compound; symmetry; system; functional; remark; highest Γ-point phonon frequency [cm-1]; expt.
InScAsCl; R3m; under 4 GPa; r²SCAN+rVV10; without LO-TO splitting; 393; -
ordered Ba0.5Sr0.5ZrO3; Fm-3m; -; MACE-MPA-0 (machine-learned potential); without LO-TO splitting; 780; -
1T-HfS2; P-3m1; [1-100], [0001] shear strain component = +3.38%; PBE+D3(BJ); without LO-TO splitting; 334; unstrained HfS2 (P-3m1): highest zone-centre phonon = 336 cm⁻¹ (single crystal, Raman scattering)
C; -; 2D sheet, ε_biax = -0.8% in plane; WC; without LO-TO splitting; 1637; -
AlN; Fm-3m; -3% biaxial strain in the (001) plane, other dimensions held; DFT (PBE); without LO-TO splitting; 561; AlN (F-43m): highest zone-centre phonon = 646 cm⁻¹ (film, infrared spectroscopic ellipsometry)
C15 ScNi2; -; -; DFT-LDA; without LO-TO splitting; 364; -
Al8As7Bi; Pmm2; -; PET-OMat-S (machine-learned potential); without LO-TO splitting; 373; -
ZrMoO5; Pm; -; MACE-MPA-0 (machine-learned potential); without LO-TO splitting; 813; -
AlBNAs; R3m; (10-10)-plane biaxial strain: -2.25%; DFT-LDA; without LO-TO splitting; 944; -
Co2Ni2VSi3; Pm; -; SevenNet-l3i5 (machine-learned potential); without LO-TO splitting; 417; -
chalcopyrite CuGaSe2; -; +1.6% (001) biaxial strain, out-of-plane dimension fixed; DFT-LDA; without LO-TO splitting; 239; unstrained CuGaSe2 (I-42d): highest zone-centre phonon = 257 cm⁻¹ (polarised infrared reflectivity)
ScAsSe2Te; -; sheet, on the lattice of ScSbSe2Te; DFT (PBEsol); without LO-TO splitting; 258; -
LaScAl2O6; R32; -; SevenNet-l3i5 (machine-learned potential); without LO-TO splitting; 730; -
Cs2NaBiF6; Fm-3m; same cell size and shape as Cs2CuBiF6; MACE-MPA-0 (machine-learned potential); without LO-TO splitting; 439; -
PdPtNi6; P4/mmm; -; PET-OMat-S (machine-learned potential); without LO-TO splitting; 260; -
TiTaSi2; P-6m2; -; DFT (PBE); without LO-TO splitting; 405; -
Zr3GeO8; Amm2; -; DFT (PBEsol); without LO-TO splitting; 790; -
Pb3SnSTe3; P4/mmm; -; SevenNet-l3i5 (machine-learned potential); without LO-TO splitting; 152; -
HgF2; P42/mnm; -; PET-OMat-S+D3(BJ) (machine-learned potential); without LO-TO splitting; 450; -
LiBiO3; R3c; -; DFT-LDA; without LO-TO splitting; 592; -
ordered Si0.5Ge0.5; R3m; -; DFT (PBEsol); without LO-TO splitting; 462; Si0.5Ge0.5 (diamond-type random alloy, Fd-3m): highest zone-centre phonon = 490 cm⁻¹ (film, 300 K, Raman scattering)
ZrSiO4; C2/m; -; DFT (PBEsol); without LO-TO splitting; 1032; ZrSiO4 (zircon, tetragonal, I41/amd): highest zone-centre phonon = 1008 cm⁻¹ (Raman spectroscopy)
AuScAg2; Fm-3m; -; DFT (PBE); without LO-TO splitting; 194; -
Ca2Cd2AlAs; P-6; -; PET-OMat-S (machine-learned potential); without LO-TO splitting; 261; -
TaWS4; -; 2D sheet, ε_biax = +1.2% in plane; PET-OMat-S (machine-learned potential); without LO-TO splitting; 393; -
MoSTe; -; 2D sheet, ε_biax = -1.5% in plane; Stillinger-Weber (force field); without LO-TO splitting; 487; -
Ga2AlAs3; Imm2; under uniaxial strain of +0.8% in the [010] direction; DFT (PBEsol); without LO-TO splitting; 353; -
PdNiSi2; P4mm; at 4.5 GPa; DFT (PBEsol); without LO-TO splitting; 405; -
MgCl2; -; 2D sheet, same cell size and shape as MgBr2; DFT (PBEsol); without LO-TO splitting; 350; -
rutile TiO2; -; -; DFT (PBEsol); without LO-TO splitting; 795; highest zone-centre phonon = 826 cm⁻¹ (rutile, Raman)
rhombohedral perovskite KNbO3; -; -; PET-OMAD-S (machine-learned potential); without LO-TO splitting; 554; highest zone-centre phonon = 600 cm⁻¹ (A1(TO) frequency)
cubic perovskite BaMoO3; -; -; DFT (PBE); without LO-TO splitting; 522; -